ErLu$_{2}$N$_{3}$ (No. 164) / DFT (r2SCAN) / mean atomic volume 13.5 Å³/atom
Sr$_{5}$Pd$_{2}$In (No. 140) / DFT (r2SCAN) / mean atomic volume 33.8 Å³/atom
C$_{7}$H$_{6}$S$_{4}$ (No. 14) / r²SCAN+rVV10 / mean atomic volume 12.4 Å³/atom
Li$_{2}$NbVS$_{4}$ (No. 187) / DFT (r2SCAN) / mean atomic volume 15.4 Å³/atom
C$_{16}$H$_{20}$N$_{4}$O$_{4}$ (No. 2) / r²SCAN+rVV10 / mean atomic volume 9.0 Å³/atom [observed: volume = 9.54 Å³/atom (100 K, diffraction)]
NaLiTa2S4 (P-3m1) / DFT (r2SCAN) / mean atomic volume 16.7 Å³/atom
CuGaHfSe$_{3}$ (No. 63) / DFT (r2SCAN) / mean atomic volume 21.9 Å³/atom
K$_{3}$TaTe$_{3}$S (No. 160) / r²SCAN+rVV10 / mean atomic volume 36.0 Å³/atom
Y3IrPt2Zn3 (P-62m) / DFT (r2SCAN) / mean atomic volume 19.4 Å³/atom
K$_{3}$Ce$_{2}$ScSe$_{6}$ (No. 12) / r²SCAN+rVV10 / mean atomic volume 29.4 Å³/atom
Rb$_{4}$Np$_{3}$PuS$_{8}$ (No. 166) / r²SCAN+rVV10 / mean atomic volume 28.6 Å³/atom
AgSO$_{3}$F (No. 12) / r²SCAN+rVV10 / mean atomic volume 13.6 Å³/atom